Computed values

* Ca2N (dicalcium nitride) [R-3m], (0001)-plane biaxial strain: -1.5%: revPBE computed band gap 0.0 eV
* OsSe2 (osmium diselenide) [Pa-3]: vdW-DF-cx (remark: doubtful) density of states within about 0.4 eV of the Fermi energy 0.106 states/eV per atom
* rosiaite (lead metaantimonate), at 12 GPa: GGA-PBEsol (remark: without LO-TO splitting) top zone-centre optical mode 687 cm⁻¹
* fluorite cadmium fluoride, (001)-plane biaxial strain: +0.75%: GGA-PBEsol (remark: without LO-TO splitting) top zone-centre optical mode 309 cm⁻¹; vs experiment: unstrained CdF2 (Fm-3m): highest zone-centre phonon = 315 cm⁻¹ (300 K, Raman scattering)